Relaxed structures from a DFT study of interstitial Ag in HfZrO4 (Cmmm)

They can include metastable forms and reference structures, such as a clean host or a free molecule. Learned potentials proposed many of the starting structures, and made any amorphous part.

A periodic cell (AgHf12O48Zr12, charge -1), relaxed in r2SCAN with forces of up to 0.12 eV/Å left:
73
Lattice="6.855 -6.8707 0 -6.855 -6.8707 0 0 0 -9.7154" pbc="T T T"
Hf -3.354 -10.316 -9.666
O -1.311 -10.302 -9.712
O 1.358 -10.273 -9.67
Hf 3.45 -10.232 -9.702
O -4.811 -6.887 -9.678
Hf 6.772 -6.844 -9.695
O -2.116 -7.061 -9.628
O 1.401 -3.43 -9.599
O 2.066 -7.13 -9.498
O -0.016 -12.401 -8.094
Zr 0.006 -10.248 -8.079
O -0.029 -8.178 -8.081
Zr -3.417 -6.895 -8.075
Zr 3.474 -6.918 -8.071
O -0.034 -5.527 -8.144
O -3.399 -4.779 -8.137
O 3.449 -4.788 -8.097
Zr -0.056 -3.418 -8.07
O -0.038 -1.304 -8.076
O -3.422 -9.018 -8.042
O 3.501 -9.033 -8.014
O 1.352 -10.363 -6.465
O -1.36 -10.334 -6.471
O -4.781 -6.865 -6.465
O 4.82 -6.876 -6.461
Hf -6.825 -6.846 -6.468
Hf 0.017 -6.844 -6.501
O 2.099 -6.823 -6.463
Hf -3.424 -3.539 -6.462
O 1.327 -3.454 -6.47
Hf 3.395 -3.48 -6.466
O -2.085 -6.811 -6.45
O -1.345 -3.507 -6.442
O 3.464 -8.998 -4.954
Zr -0.028 -10.304 -4.868
O -3.463 -9.015 -4.895
O -0.008 -8.214 -4.936
Zr 3.515 -6.871 -4.853
O 0.003 -1.315 -4.864
O -0.015 -12.419 -4.822
Zr -3.448 -6.884 -4.819
O 0.023 -5.559 -4.822
O 3.441 -4.768 -4.808
Zr -0.003 -3.443 -4.834
O -3.409 -4.753 -4.748
O 2.127 -7.184 -3.399
O 1.331 -10.222 -3.268
O -2.125 -7.175 -3.317
O 1.39 -3.417 -3.273
O -1.357 -3.212 -3.256
Hf -3.364 -10.266 -3.241
O -1.321 -10.282 -3.22
Hf 3.381 -10.105 -3.249
Hf 0.095 -6.971 -3.247
O -4.806 -6.893 -3.212
O 4.735 -6.857 -3.177
Hf 6.785 -6.893 -3.22
Ag -1.493 -5.203 -2.17
O 0.004 -12.416 -1.614
Zr 0.066 -10.326 -1.6
O -3.519 -9.009 -1.578
O 3.37 -8.927 -1.576
O -0.034 -8.234 -1.602
Zr -3.499 -6.936 -1.562
Zr 3.085 -6.752 -1.576
O 1.109 -5.812 -1.595
O -3.617 -4.702 -1.614
O 3.523 -4.711 -1.611
Zr 0.277 -3.377 -1.558
O 0.05 -1.325 -1.585
Hf -0.004 -6.811 -0.076
O 4.714 -6.838 -0.035
O -1.311 -3.345 -0.006

A periodic cell (AgHf12O48Zr12, charge -2, atomic moments summing to 0.7 μB), relaxed in r2SCAN with forces of up to 0.25 eV/Å left:
73
Lattice="6.855 -6.8707 0 -6.855 -6.8707 0 0 0 -9.7154" pbc="T T T"
O -1.317 -10.288 -9.703
O 4.799 -6.876 -9.673
Hf 0.032 -6.828 -9.7
O -1.314 -3.392 -9.686
O -2.068 -6.88 -9.616
O 0.35 -12.463 -8.279
O 0.343 -8.095 -8.183
O 3.415 -4.795 -8.162
O -3.456 -4.74 -8.155
Zr 0.116 -10.392 -8.085
O -3.625 -8.966 -8.139
O 3.424 -8.995 -8.099
Zr 3.362 -6.922 -8.116
Zr -3.659 -6.807 -8.118
O 0.048 -5.486 -8.098
Zr 0.1 -3.337 -8.088
O 0.019 -1.263 -8.062
Ag -1.633 -8.734 -7.07
O -1.154 -11.464 -6.569
Hf -0.127 -13.375 -6.47
O 1.449 -10.36 -6.471
O 4.731 -6.994 -6.503
O -2.12 -6.641 -6.496
Hf -3.384 -3.492 -6.479
O 1.416 -3.491 -6.458
O -1.297 -3.423 -6.496
O -4.826 -6.775 -6.438
Hf 0.074 -6.75 -6.44
O 2.119 -6.752 -6.445
Hf 3.517 -3.698 -6.433
Zr -0.143 -10.239 -5.034
O -3.536 -8.988 -4.863
O 3.446 -9.005 -4.879
Zr -3.476 -6.89 -4.861
Zr 0.034 -3.316 -4.869
O -0.004 -1.234 -4.913
O 0.186 -8.107 -4.808
Zr 3.457 -6.941 -4.836
O 0.04 -5.479 -4.831
O -3.402 -4.762 -4.832
O 3.443 -4.815 -4.761
O 0.167 -12.366 -4.687
Hf 3.384 -10.31 -3.252
O -2.035 -6.887 -3.298
O 4.823 -6.88 -3.266
O -1.335 -3.389 -3.274
Hf -3.406 -10.253 -3.242
O -1.369 -10.214 -3.225
O 1.362 -10.249 -3.241
Hf -6.783 -6.868 -3.247
O -4.706 -6.89 -3.177
Hf 0.054 -6.854 -3.243
O 2.138 -6.858 -3.201
O 1.349 -3.391 -3.223
Zr 0.023 -10.294 -1.679
O -0.028 -12.419 -1.619
O -3.37 -8.964 -1.61
O 3.499 -8.955 -1.639
O -0.025 -8.146 -1.608
Zr -3.273 -6.87 -1.619
Zr 3.514 -6.83 -1.631
O -0.005 -5.514 -1.626
O -3.338 -4.754 -1.628
O 3.47 -4.737 -1.631
Zr -0.027 -3.438 -1.633
O 0.015 -1.34 -1.639
O 1.408 -10.26 -0.098
O -4.738 -6.91 -0.134
O 2.131 -6.803 -0.083
Hf -3.386 -10.294 -0.008
Hf 3.449 -10.269 -0.032
O 1.365 -3.417 -0.047
Hf 0.017 -0.06 -0.029

A periodic cell (AgHf12O48Zr12, charge -2, atomic moments summing to 0.8 μB), relaxed in r2SCAN with forces of up to 0.17 eV/Å left:
73
Lattice="6.855 -6.8707 0 -6.855 -6.8707 0 0 0 -9.7154" pbc="T T T"
O -1.329 -10.274 -9.669
Hf -6.826 -6.858 -9.679
O -2.055 -6.898 -9.658
Hf -3.398 -3.429 -9.704
O -1.339 -3.41 -9.691
O 4.787 -6.899 -9.61
O 0.304 -5.588 -8.265
O -3.44 -4.818 -8.159
O 0.043 -12.365 -8.092
Zr 0.073 -10.22 -8.075
O -3.434 -9.018 -8.072
O 3.218 -8.98 -8.135
Zr -3.473 -6.955 -8.104
Zr 3.225 -6.842 -8.106
O 3.408 -4.765 -8.143
O 0.299 -1.24 -8.138
O 0.014 -8.14 -8.041
Zr 0.053 -3.511 -8.038
Ag -1.679 -1.882 -6.888
O -1.303 -10.311 -6.471
O -2.126 -7.014 -6.477
O 4.741 -6.632 -6.471
Hf -0.125 -6.517 -6.455
O -1.165 -4.619 -6.511
O 1.456 -3.53 -6.459
Hf 3.467 -3.534 -6.463
Hf 0.083 -13.61 -6.431
O 1.399 -10.391 -6.448
O 2.033 -6.787 -6.435
O -4.728 -6.741 -6.439
Hf -3.383 -3.76 -6.426
Zr -0.1 -3.397 -5.005
O -3.419 -9.029 -4.865
O 0 -8.121 -4.894
O 0.039 -12.361 -4.806
Zr 0.03 -10.2 -4.847
O 3.292 -9.017 -4.845
Zr -3.412 -6.976 -4.815
Zr 3.357 -6.908 -4.838
O 3.441 -4.786 -4.802
O 0.22 -1.239 -4.802
O 0.19 -5.519 -4.662
O -3.408 -4.835 -4.737
O -1.344 -10.272 -3.257
O -2.039 -6.904 -3.252
O 4.814 -6.915 -3.292
O 1.341 -10.28 -3.201
Hf 3.439 -10.271 -3.217
Hf -6.806 -6.874 -3.226
O -4.719 -6.874 -3.177
Hf 0.06 -6.892 -3.223
O 2.141 -6.91 -3.155
Hf 3.381 -3.453 -3.229
O 1.359 -3.388 -3.208
O -1.37 -3.344 -3.233
O -0.011 -12.405 -1.607
Zr -0.038 -10.33 -1.613
O -3.362 -8.974 -1.618
O 3.471 -8.977 -1.597
O 0.013 -8.228 -1.616
Zr 3.577 -6.883 -1.607
Zr -3.348 -6.847 -1.609
O -0.04 -5.56 -1.605
O -3.391 -4.756 -1.615
O 3.509 -4.77 -1.61
Zr 0.008 -3.441 -1.645
O -0.031 -1.293 -1.592
O 2.117 -6.912 -0.111
O -4.728 -6.839 -0.056
O 1.388 -3.393 -0.067
Hf -3.433 -10.289 -0.007
O 1.35 -10.301 -0.027
Hf 0.022 -6.937 -0.008

A periodic cell (AgHf12O48Zr12, charge -3), relaxed in r2SCAN with forces of up to 0.18 eV/Å left:
73
Lattice="6.855 -6.8707 0 -6.855 -6.8707 0 0 0 -9.7154" pbc="T T T"
Hf 3.423 -10.228 -9.708
O -2.035 -6.809 -9.664
O -1.338 -3.433 -9.669
Hf 3.39 -3.415 -9.684
O -1.378 -10.327 -9.61
O -4.72 -7.123 -9.591
O 4.823 -7.072 -9.522
O 0.084 -12.405 -8.169
O 0.069 -8.169 -8.099
Zr -3.423 -6.869 -8.083
Zr 3.387 -6.897 -8.113
O 0.057 -5.503 -8.104
O -3.459 -4.753 -8.142
O 3.409 -4.771 -8.107
Zr 0.058 -3.374 -8.094
O 0.056 -1.328 -8.134
Zr 0.042 -10.286 -8.039
O -3.374 -9.009 -8.047
O 3.38 -9.01 -8.041
Hf -3.344 -10.333 -6.468
Hf -6.823 -6.887 -6.524
O 2.077 -6.857 -6.47
O 4.779 -6.852 -6.523
O -4.735 -6.818 -6.451
O -2.045 -6.785 -6.503
Hf 0.004 -6.821 -6.475
Hf -3.401 -3.514 -6.472
O -1.325 -3.497 -6.493
O 1.385 -3.465 -6.466
O -1.295 -10.353 -6.448
O 1.378 -10.37 -6.428
O -0.115 -12.459 -4.957
O 3.414 -8.962 -4.978
O -0.115 -8.216 -5.027
O 0.035 -1.371 -4.95
O -3.363 -8.995 -4.914
Zr 3.428 -6.833 -4.891
Zr 0.012 -3.478 -4.856
Zr -3.285 -6.863 -4.807
O 0.079 -5.601 -4.801
O -3.416 -4.713 -4.785
O 3.455 -4.741 -4.82
Zr 0.129 -10.371 -4.723
O -4.709 -7.148 -3.415
O 4.792 -7.138 -3.416
O -1.385 -10.246 -3.273
O 1.235 -9.27 -3.251
O -1.38 -3.359 -3.289
Hf -0.007 -0.016 -3.268
Hf -3.47 -10.231 -3.249
Hf 3.352 -10.041 -3.247
Hf 0.213 -7.2 -3.247
O -1.977 -6.951 -3.217
O 2.216 -6.771 -3.196
O 1.33 -3.41 -3.231
Ag 1.584 -11.979 -2.35
O 0.049 -5.581 -1.675
O -1.009 -12.636 -1.62
Zr -0.184 -10.252 -1.582
O -3.37 -8.985 -1.589
O 3.52 -8.896 -1.563
Zr -3.381 -6.887 -1.566
Zr 3.836 -6.718 -1.607
O -3.215 -4.677 -1.617
O 3.397 -4.685 -1.623
Zr -0.097 -3.497 -1.641
O 0.003 -1.386 -1.638
O -0.144 -8.186 -1.46
Hf -6.784 -6.817 -0.129
O 2.165 -6.816 -0.074
O 1.338 -10.236 -0.008
Hf 0.078 -6.783 -0.007
O 1.336 -3.446 -0.032

A periodic cell (AgHf12O48Zr12, charge -3), relaxed in r2SCAN with forces of up to 0.14 eV/Å left:
73
Lattice="6.855 -6.8707 0 -6.855 -6.8707 0 0 0 -9.7154" pbc="T T T"
O -1.289 -10.306 -9.682
O -2.099 -6.921 -9.684
O 4.712 -6.843 -9.682
O -1.304 -3.378 -9.66
O 0.005 -12.368 -8.119
Zr 0.083 -10.281 -8.115
O -3.445 -9.007 -8.111
O 3.414 -8.95 -8.116
O 0.031 -8.172 -8.114
Zr -3.465 -6.874 -8.106
Zr 3.328 -6.85 -8.115
O 0.052 -5.513 -8.116
O -3.471 -4.761 -8.114
O 3.381 -4.771 -8.112
Zr 0.101 -3.39 -8.115
O 0.013 -1.289 -8.122
O 4.705 -6.817 -6.569
O -1.306 -3.383 -6.574
Hf -3.395 -10.324 -6.484
O -1.289 -10.311 -6.549
O 1.383 -10.258 -6.465
O -4.828 -6.949 -6.464
O -2.1 -6.92 -6.537
O 2.043 -6.905 -6.451
Hf -0.067 -6.837 -6.492
Hf 6.813 -6.842 -6.514
Hf -3.36 -3.399 -6.499
O 1.381 -3.351 -6.42
O -3.261 -4.796 -5.074
O -0.388 -1.229 -5.014
O 0.004 -12.338 -4.939
Zr 0.001 -10.199 -4.898
O -3.15 -9.076 -4.94
O -0.025 -8.131 -4.851
Zr 3.452 -6.987 -4.887
O -0.035 -5.508 -4.938
O 3.497 -4.831 -4.915
O 3.428 -9.059 -4.832
Zr -3.505 -6.915 -4.78
Zr -0.06 -3.335 -4.819
Hf -0.06 -13.5 -3.272
O -1.278 -10.416 -3.257
O 1.328 -10.187 -3.259
Ag -5.196 -8.53 -3.275
O 2.094 -6.872 -3.264
O -2.018 -6.783 -3.256
O 4.763 -6.805 -3.25
Hf 0.009 -6.708 -3.259
Hf -3.536 -3.849 -3.257
O -1.424 -3.612 -3.262
Hf 3.536 -3.587 -3.256
O -4.573 -5.785 -3.244
O 1.427 -3.875 -3.245
O 3.43 -9.056 -1.679
O -0.018 -8.136 -1.662
Zr -3.485 -6.905 -1.722
Zr -0.059 -3.352 -1.692
O -0.006 -12.342 -1.587
Zr 0.003 -10.204 -1.621
O -3.152 -9.073 -1.567
Zr 3.429 -6.98 -1.636
O -0.042 -5.511 -1.573
O 3.501 -4.829 -1.592
O -0.293 -1.249 -1.518
O -3.237 -4.792 -1.439
O 1.384 -10.267 -0.051
O -4.817 -6.934 -0.052
O 2.041 -6.901 -0.064
O 1.381 -3.363 -0.091
Hf -3.394 -10.323 -0.026
Hf -0.068 -6.843 -0.021
Hf 6.818 -6.833 -0.014
Hf -3.361 -3.397 -0.015

A periodic cell (AgHf12O48Zr12, charge +1), relaxed in r2SCAN:
73
Lattice="6.855 -6.8707 0 -6.855 -6.8707 0 0 0 -9.7154" pbc="T T T"
Hf -6.814 -6.907 -9.686
O -2.099 -6.785 -9.67
Hf -0.037 -6.79 -9.694
Hf -3.41 -3.501 -9.693
O -1.349 -3.506 -9.67
Hf 3.368 -3.385 -9.686
O -1.398 -10.322 -9.641
O 4.806 -6.841 -9.641
O 0.015 -12.428 -8.094
Zr 0.033 -10.311 -8.099
O -3.453 -8.958 -8.093
O 3.379 -8.972 -8.144
O 0.028 -8.191 -8.145
Zr -3.465 -6.853 -8.082
Zr 3.375 -6.852 -8.098
O -0.008 -5.552 -8.059
O -3.438 -4.74 -8.059
O 3.39 -4.734 -8.094
Zr 0.018 -3.439 -8.081
O 0.007 -1.334 -8.093
Hf -3.405 -10.304 -6.479
O -1.335 -10.298 -6.479
O 1.353 -10.276 -6.479
Hf 3.434 -10.239 -6.478
O -4.802 -6.854 -6.479
O -2.099 -6.899 -6.479
Hf -0.026 -6.925 -6.48
O 2.055 -6.888 -6.479
O 4.742 -6.865 -6.479
Hf 6.812 -6.859 -6.479
O -1.348 -3.393 -6.479
O 1.355 -3.438 -6.478
O 0.017 -12.428 -4.863
Zr 0.032 -10.311 -4.859
O -3.454 -8.958 -4.864
Zr -3.466 -6.854 -4.877
Zr 3.375 -6.852 -4.858
O -0.009 -5.553 -4.899
O -3.438 -4.74 -4.899
O 3.393 -4.735 -4.863
Zr 0.017 -3.439 -4.876
O 0.006 -1.334 -4.864
O 3.379 -8.973 -4.812
O 0.029 -8.191 -4.813
O -1.398 -10.322 -3.316
Hf -6.815 -6.907 -3.271
O -2.099 -6.785 -3.288
Hf -0.037 -6.79 -3.264
O 4.805 -6.841 -3.317
Hf -3.41 -3.502 -3.264
O -1.349 -3.507 -3.287
Hf 3.367 -3.385 -3.271
O 1.301 -10.415 -3.191
O -4.767 -6.858 -3.213
O 2.107 -6.75 -3.192
O 1.319 -3.433 -3.213
O -0.151 -12.479 -1.621
Zr -0.278 -10.461 -1.622
O -3.421 -8.958 -1.621
O 3.764 -8.988 -1.622
Ag 1.704 -8.58 -1.622
O -0.357 -8.175 -1.62
Zr -3.367 -6.869 -1.621
Zr 3.687 -6.702 -1.62
O -0.016 -5.534 -1.621
O -3.431 -4.758 -1.621
O 3.556 -4.684 -1.621
Zr -0.08 -3.423 -1.621
O -0.026 -1.334 -1.621
O 2.107 -6.749 -0.051
O 1.301 -10.413 -0.05
O -4.767 -6.858 -0.029
O 1.32 -3.433 -0.029

A periodic cell (AgHf12O48Zr12, charge +3), relaxed in r2SCAN with forces of up to 0.16 eV/Å left:
73
Lattice="6.855 -6.8707 0 -6.855 -6.8707 0 0 0 -9.7154" pbc="T T T"
O -1.36 -10.304 -9.653
Hf 3.404 -10.301 -9.701
Hf -6.814 -6.891 -9.675
O -4.755 -6.89 -9.675
Hf 0.032 -6.905 -9.7
O 4.798 -6.899 -9.655
O 1.339 -3.441 -9.675
Hf 3.398 -3.436 -9.674
O 0.037 -12.422 -8.086
Zr 0.077 -10.315 -8.087
O -3.43 -8.989 -8.086
O 3.384 -8.991 -8.089
O 0.055 -8.211 -8.085
Zr -3.348 -6.874 -8.085
Zr 3.362 -6.887 -8.088
O 0.015 -5.585 -8.084
O 3.402 -4.779 -8.087
O -3.43 -4.745 -8.088
Zr -0.068 -3.457 -8.086
O 0.015 -1.342 -8.088
O -1.358 -10.302 -6.516
Hf 3.409 -10.294 -6.473
Hf -6.816 -6.896 -6.5
O -4.756 -6.891 -6.5
Hf 0.034 -6.902 -6.472
O 4.799 -6.9 -6.519
O 1.34 -3.441 -6.499
Hf 3.401 -3.438 -6.5
O 1.327 -10.282 -6.408
O -2.049 -6.947 -6.442
O 2.114 -6.919 -6.407
O -1.364 -3.388 -6.445
O -0.029 -12.433 -4.861
Zr -0.143 -10.385 -4.909
Zr -3.478 -6.943 -4.884
Zr 3.586 -6.823 -4.909
O -0.011 -5.515 -4.928
O -3.404 -4.819 -4.934
O 3.47 -4.771 -4.861
Zr 0.061 -3.39 -4.885
O -3.428 -9.015 -4.842
O 0.011 -1.317 -4.841
O 3.423 -9.026 -4.719
O 0.036 -8.178 -4.706
O 1.37 -10.519 -3.229
O -1.357 -10.319 -3.231
Ag 1.719 -8.601 -3.227
Hf -6.829 -6.874 -3.227
O -4.778 -6.87 -3.228
O 4.797 -6.883 -3.228
O -2.156 -6.733 -3.231
O 2.07 -6.683 -3.226
Hf -0.191 -6.568 -3.223
Hf -3.225 -3.762 -3.233
O -1.26 -3.598 -3.229
O 1.363 -3.462 -3.228
Hf 3.413 -3.457 -3.229
O 3.405 -9.023 -1.752
O 0.016 -8.175 -1.739
O -0.033 -12.429 -1.597
O -3.423 -9.014 -1.616
Zr -3.473 -6.942 -1.572
O 3.47 -4.769 -1.597
Zr 0.059 -3.387 -1.572
O 0.008 -1.315 -1.615
Zr -0.15 -10.379 -1.549
Zr 3.586 -6.817 -1.549
O -0.014 -5.511 -1.524
O -3.402 -4.817 -1.529
O 1.325 -10.283 -0.051
O 2.113 -6.92 -0.051
O -2.051 -6.942 -0.012
O -1.368 -3.384 -0.015

A periodic cell (AgHf12O48Zr12, charge -1), relaxed in r2SCAN with forces of up to 0.16 eV/Å left:
73
Lattice="6.855 -6.8707 0 -6.855 -6.8707 0 0 0 -9.7154" pbc="T T T"
O 1.273 -10.474 -9.7
O -1.417 -10.316 -9.678
Hf -6.796 -6.875 -9.69
O -2.086 -6.817 -9.686
Hf 3.312 -3.399 -9.712
O 4.813 -6.869 -9.616
O -1.379 -3.692 -9.516
O 3.374 -8.954 -8.157
O 0.014 -8.202 -8.166
O -0.007 -12.438 -8.067
Zr 0.014 -10.314 -8.105
O -3.468 -8.951 -8.116
Zr -3.45 -6.807 -8.101
Zr 3.354 -6.842 -8.098
O -3.484 -4.729 -8.102
O 3.38 -4.725 -8.092
Zr 0.037 -3.465 -8.093
O 0.001 -1.336 -8.114
O 0.044 -5.583 -8.028
Hf -3.403 -10.268 -6.486
O -1.358 -10.288 -6.482
Hf 3.435 -10.268 -6.513
O 1.331 -10.245 -6.474
Hf -0.023 -6.968 -6.484
O -4.805 -6.882 -6.493
O -2.098 -6.907 -6.485
O 2.059 -6.931 -6.471
O 4.739 -6.861 -6.482
Hf 6.802 -6.894 -6.483
O -1.345 -3.385 -6.482
O 1.38 -3.437 -6.49
O 0.031 -5.564 -4.966
O -0.016 -12.435 -4.899
Zr 3.38 -6.863 -4.856
Zr -3.475 -6.842 -4.884
O -3.47 -4.756 -4.939
O 3.398 -4.735 -4.883
Zr 0.075 -3.443 -4.881
Zr -0.007 -10.307 -4.843
O -3.471 -8.963 -4.846
O 3.415 -8.978 -4.843
O 0.007 -8.187 -4.781
O -0.002 -1.328 -4.839
O -1.326 -3.733 -3.44
O 1.274 -10.527 -3.27
O -1.412 -10.316 -3.263
Hf -6.805 -6.854 -3.264
O 4.804 -6.855 -3.315
O -2.105 -6.788 -3.294
Hf -0.037 -6.702 -3.264
O 2.062 -6.647 -3.256
Hf -3.349 -3.486 -3.254
O -4.764 -6.838 -3.231
O 1.279 -3.404 -3.191
Hf 3.323 -3.428 -3.249
Ag 1.931 -8.646 -1.998
O -0.16 -12.448 -1.611
Zr -0.18 -10.383 -1.599
O -3.437 -8.965 -1.631
O -0.213 -8.142 -1.629
Zr -3.36 -6.867 -1.623
Zr 3.712 -6.778 -1.595
O -0.085 -5.491 -1.609
O -3.485 -4.782 -1.629
O 3.47 -4.732 -1.614
Zr -0.358 -3.33 -1.609
O -2.299 -2.399 -1.631
O 0.082 -1.277 -1.626
Hf 3.419 -10.244 -0.085
O 1.265 -3.396 -0.059
O -4.757 -6.849 -0.025
Hf 0.01 -6.774 0
O 2.094 -6.717 -0.017

A periodic cell (AgHf12O48Zr12, charge -3), relaxed in r2SCAN with forces of up to 0.36 eV/Å left:
73
Lattice="6.855 -6.8707 0 -6.855 -6.8707 0 0 0 -9.7154" pbc="T T T"
Hf 3.413 -10.238 -9.705
O -4.756 -6.892 -9.705
O -2.063 -6.895 -9.674
O -1.391 -3.404 -9.672
Hf 3.367 -3.442 -9.673
Hf 0.043 -0.062 -9.677
O -1.372 -10.373 -9.623
O 4.78 -6.876 -9.645
O -0.003 -5.501 -8.345
O -3.653 -4.73 -8.25
O -3.535 -8.979 -8.186
O 0.127 -8.271 -8.17
O 0.043 -12.458 -8.082
Zr 0.125 -10.354 -8.098
O 3.346 -8.99 -8.051
Zr 3.392 -6.906 -8.057
O 0.016 -1.313 -8.077
Zr -3.348 -6.809 -8.018
O 3.355 -4.756 -8.044
Zr -0.003 -3.47 -7.975
O 1.387 -10.394 -6.455
Hf -3.46 -10.238 -6.453
O -4.758 -6.875 -6.452
O 2.01 -6.713 -6.453
Hf 0.002 -6.192 -6.461
O -2.258 -5.603 -6.452
Hf -3.333 -3.69 -6.454
O 1.434 -3.113 -6.451
Hf 0.004 -0.043 -6.451
O -1.301 -10.478 -6.448
Ag -1.532 -8.255 -6.388
O 4.756 -6.866 -6.449
O -1.434 -3.055 -6.45
Zr -3.366 -6.798 -4.868
O 3.357 -4.756 -4.859
Zr 0.004 -3.473 -4.928
O 0.051 -12.466 -4.816
Zr 0.144 -10.371 -4.8
O 3.346 -8.988 -4.85
Zr 3.386 -6.904 -4.843
O 0.015 -1.316 -4.823
O -3.547 -8.979 -4.713
O 0.152 -8.294 -4.711
O -3.666 -4.723 -4.657
O 0.009 -5.509 -4.573
O -1.369 -10.378 -3.281
O 4.779 -6.873 -3.256
Hf 3.418 -10.236 -3.197
Hf 0.019 -6.991 -3.191
O -4.758 -6.895 -3.185
O -2.066 -6.884 -3.224
O 2.107 -6.876 -3.174
O 1.318 -3.458 -3.169
O -1.389 -3.411 -3.232
Hf 3.369 -3.443 -3.228
Hf 0.038 -0.07 -3.219
O 1.312 -10.339 -3.099
O -0.051 -12.476 -1.592
Zr -0.142 -10.395 -1.594
O -3.374 -8.993 -1.594
O 3.401 -8.926 -1.594
O -0.061 -8.284 -1.595
Zr -3.425 -6.858 -1.586
Zr 3.497 -6.831 -1.593
O -0.01 -5.608 -1.594
O 3.448 -4.772 -1.592
O -3.389 -4.744 -1.593
Zr -0.053 -3.523 -1.592
O -0.025 -1.359 -1.59
O 1.307 -10.329 -0.078
Hf 0.023 -6.995 0.001
O 2.108 -6.878 -0.009
O 1.319 -3.454 -0.017

A periodic cell (AgHf12O48Zr12, charge +2, atomic moments summing to 0.9 μB), relaxed in r2SCAN with forces of up to 0.16 eV/Å left:
73
Lattice="6.855 -6.8707 0 -6.855 -6.8707 0 0 0 -9.7154" pbc="T T T"
Hf -3.433 -10.298 -9.68
O -1.342 -10.308 -9.66
Hf 3.429 -10.29 -9.706
O -4.772 -6.891 -9.691
O -2.073 -6.929 -9.711
Hf 0.009 -6.913 -9.706
O 4.78 -6.895 -9.661
O -1.344 -3.396 -9.713
O 1.356 -3.442 -9.691
Hf 0.017 -0.032 -9.68
O 0.03 -12.43 -8.088
Zr 0.08 -10.321 -8.089
O -3.424 -8.985 -8.086
O 3.397 -8.986 -8.088
O 0.043 -8.216 -8.086
Zr -3.386 -6.861 -8.085
Zr 3.36 -6.881 -8.089
O 0.009 -5.583 -8.084
O 3.41 -4.772 -8.087
O -3.426 -4.747 -8.087
Zr -0.03 -3.47 -8.086
O 0.008 -1.346 -8.086
Hf -3.428 -10.303 -6.494
O -1.339 -10.308 -6.508
Hf 3.433 -10.287 -6.468
O -4.773 -6.889 -6.486
O -2.073 -6.935 -6.458
Hf 0.007 -6.913 -6.468
O 4.78 -6.894 -6.508
O -1.341 -3.4 -6.46
O 1.358 -3.44 -6.486
Hf 0.013 -0.029 -6.494
O 1.346 -10.288 -6.418
O 2.094 -6.914 -6.417
O -0.047 -12.438 -4.872
Zr -0.095 -10.37 -4.892
Zr -3.475 -6.935 -4.878
Zr 3.536 -6.835 -4.892
O -0.026 -5.516 -4.927
O -3.389 -4.816 -4.93
O 3.488 -4.764 -4.872
Zr 0.059 -3.397 -4.879
O -3.425 -9.011 -4.835
O 3.463 -9.028 -4.759
O -0.014 -8.175 -4.752
O 0.009 -1.321 -4.835
O 1.363 -10.602 -3.224
O -1.348 -10.317 -3.234
Ag 1.719 -8.601 -3.202
Hf -6.84 -6.86 -3.23
O -4.784 -6.862 -3.226
O 4.788 -6.885 -3.232
O -2.148 -6.747 -3.232
Hf -0.168 -6.599 -3.229
O 2.077 -6.6 -3.223
Hf -3.248 -3.732 -3.234
O -1.267 -3.583 -3.231
O 1.369 -3.469 -3.227
Hf 3.425 -3.471 -3.231
O 3.466 -9.028 -1.705
O -0.037 -8.172 -1.698
O -0.058 -12.44 -1.585
Zr -0.111 -10.375 -1.568
O -3.419 -9.009 -1.623
Zr -3.465 -6.934 -1.578
Zr 3.55 -6.824 -1.568
O 3.497 -4.761 -1.585
Zr 0.05 -3.397 -1.578
O 0.004 -1.322 -1.623
O -0.032 -5.516 -1.53
O -3.384 -4.814 -1.532
O 1.344 -10.29 -0.045
O 2.096 -6.911 -0.044
